Ti₂Hf₂Si₃ (C2/m, #12) / WC (remark: doubtful: it includes the strain energy of another functional's geometry) / enthalpy of formation: -0.63 eV per atom
ScNbO₄ (scandium niobate) (P4̄m2, #115) / RPA@r2SCAN / enthalpy of formation: -3.15 eV per atom
ordered WS₀.₅Se₁.₅ (P3m1, #156) / HSE06+D3(BJ) (remark: doubtful: it includes the strain energy of another functional's geometry) / energy per atom referenced to the Imm2 atomic arrangement: 2.779 meV/atom
Ru₂BC (P6̄m2, #187) / HSEsol / calculated electronic band gap: 0.00 eV
Cu₂GeSe₃ (copper germanium selenide) (Cm, #8) / HSE06 / mean atomic volume: 22.0 Å^3/atom [experimental value: Cu2GeSe3 (Cc): volume = 21.48 Å³/atom (293 K, diffraction)]
Al₄InP₂As₃ (I4̄m2, #119) / r2SCANh+SOC / mean atomic volume: 22.8 Å^3/atom
Li2YScTe4 (Imma) / PBEsol / enthalpy of formation: -1.24 eV per atom
Rh₆Sc₂B (Fm3̄m, #225) / PET-MAD-S 1.6 (machine-learned potential) / mean atomic volume: 14.1 Å^3/atom
Ru₂CeCP (Cmcm, #63), biaxially strained by +0.75% in the (001) plane / r²SCAN / d_max from Ce to its first coordination shell: 2.673 Å / strain along the (001) plane normal: -0.624 %
CF₃I (Cmce, #64) / rVV10 (remark: doubtful: this method may have relaxed the cell to another structure than the given one) / electron effective mass: 5.25 m0
Pd₄CoFeSi₁₀ (C2/m, #12) / HSE12s / calculated electronic band gap: 0.00 eV
Zr3Co3Zn2Hg (Amm2) / PBEsol+DMFT / maximum dynamically screened moment of a d shell in the paramagnetic state: 0.304 μ_B / largest instantaneous d-shell moment m_inst: 1.426 μ_B / quasiparticle mass enhancement: 1.284
Ir4Zn3Si (I4/mmm) / WC / density of electronic states g(E) within roughly 0.2 eV on either side of the Fermi level: 0.245 states/eV per atom
TiAlAuSe₄ (I4̄, #82) / SevenNet-l3i5+D3(BJ) (machine-learned potential) / bulk modulus: 41 GPa
Sn₈Si₇C (R3m, #160), at a pressure of 1 GPa / r²SCAN / mean atomic volume: 25.4 Å^3/atom
Zr₄P₃O (Cmmm, #65) / r²SCAN / mean atomic volume: 16.9 Å^3/atom